Calculated properties

formula; symmetry; system; theory; remark; result; experiment
MgCdZnO3; Imm2; -; r2SCAN; without LO-TO splitting; highest-frequency Γ mode without LO–TO splitting 567 1/cm; -
Ti3AlC; Pm-3m; -; PBEsol; -; "density of states N(E) averaged over approximately EF ± 0.4 eV 0.666 states/eV per atom; modulus of rigidity (Hill average) 108.5 GPa; VRH Young's modulus 266.4 GPa; C11 346.9 GPa; C12 70.60 GPa; C44 92.31 GPa"; shear modulus 83.4 GPa (powder), Young's modulus 208.9 GPa (powder)
CaZnSi2N4; I-4; -; rMGGAC; -; average electron effective mass 0.37 m_0; -
GeSi6C; R3m; at 5 GPa; r2SCAN; -; minimum optical phonon frequency ω_min at the Γ point (imaginary modes negative) 87.62 1/cm; -
Ta2RuNi; P4/mmm; -; BEEF-vdW; without LO-TO splitting; highest-frequency Γ mode without LO–TO splitting 215 1/cm; -
MAX-phase Nb2GaC; -; ε_biax = +1.5% in the (0001) plane, all other strains zero; HISS; -; calculated energy band gap 0.00 eV; -
ZrRhSb; F-43m; -; r2SCAN; -; static k value 21.7; -
Ta2AuZn; P4/mmm; -; r2SCAN; -; "density of states N(E) averaged over approximately EF ± 0.2 eV 0.530 states/eV per atom; mean Fermi speed 5.802 10⁵ m/s; free-carrier plasma energy averaged over all directions 5.926 eV; unscreened plasma energy in the basal plane 6.673 eV; bare c-axis plasma frequency ωp,c 4.038 eV; directionally averaged resistivity–mean free path product 9.521 10⁻¹⁶ Ω m²"; -
CdBe4S2Se3; Imm2; under uniaxial strain of -3% in the [010] direction; LDA; -; "ΔE vs. the undeformed cell 6.454 meV per atom; σ (uniaxial, tension positive) -4.004 GPa"; -
AgSnGaF6; P312; at 5 GPa; AM05; -; average volume per atom 14.1 Å³ per atom; -
BaLaCoO4; I4mm; -; PBEsol; -; average volume per atom 13.7 Å³ per atom; -
ZrSnO4; I41/amd; -; r2SCAN; without LO-TO splitting; highest-frequency Γ mode without LO–TO splitting 852 1/cm; -
NbTi3N4; Pmmm; -; HSE06; -; density of states N(E) averaged over approximately EF ± 0.2 eV 0.339 states/eV per atom; -
BaCrNiAs2; I-4m2; -; PBEsol; -; minimum optical phonon frequency ω_min at the Γ point (imaginary modes negative) 90.17 1/cm; -
Zr2PdAl3; R-3m; -; optB88-vdW; -; average volume per atom 17.7 Å³ per atom; -
Zn5Se3STe; Cm; -; r2SCAN; -; average volume per atom 23.1 Å³ per atom; -